DFT results

r²SCAN gives Li3 Mg2 Sb1 Te2 (space group P63mc, #186) a volume of 26.5 Å³ per atom.
r²SCAN gives La1 Li1 Sb1 (space group F-43m, #216) a volume of 25.9 Å³ per atom.
PBE predicts that As1 Ni3 (space group Pm-3m, #221) has a volume of 11.6 Å³ per atom.
r²SCAN gives Ag1 Cd1 O7 Sb2 (space group P-4m2, #115) a volume of 12.4 Å³ per atom.
PBE predicts that P1 Rh1 Y1 (space group P-62m, #189) has a volume of 17.2 Å³ per atom.
r2SCAN+rVV10 predicts that TlInCl6 (space group R-3) has a volume of 24.9 Å³ per atom.
r2SCAN+rVV10 predicts that In2 Ni1 (space group Fm-3m, #225) has a volume of 19.2 Å³ per atom.
r²SCAN gives Hf2 Li1 Os3 Si3 (space group Amm2, #38) a volume of 14.8 Å³ per atom.
r2SCAN+rVV10 gives Ba1 Bi3 (space group Pm-3m, #221) a volume of 33.3 Å³ per atom.
r²SCAN predicts that K2Li6Pd (space group P-3m1) has a volume of 29.5 Å³ per atom.
r²SCAN predicts that cadmium selenate (space group I41/a, #88) has a volume of 12.0 Å³ per atom.
r²SCAN gives La1 Ni4 Zn1 (space group F-43m, #216) a volume of 14.3 Å³ per atom.
PBE gives La3Al (space group Pm-3m) a volume of 30.9 Å³ per atom.
r2SCAN+rVV10 predicts that gallium oxide (space group I4/mmm, #139) has a volume of 10.1 Å³ per atom. When Ga2O3 (C2/m) is measured, the volume is 10.44 Å³/atom (273 K, diffraction).
r2SCAN+rVV10 predicts that Na1 Rh2 Sb1 Zn1 (space group I4/mmm, #139) has a volume of 18.0 Å³ per atom.
r2SCAN+D4 gives Ge2 S1 Se1 (space group Pmc21, #26) a volume of 22.6 Å³ per atom.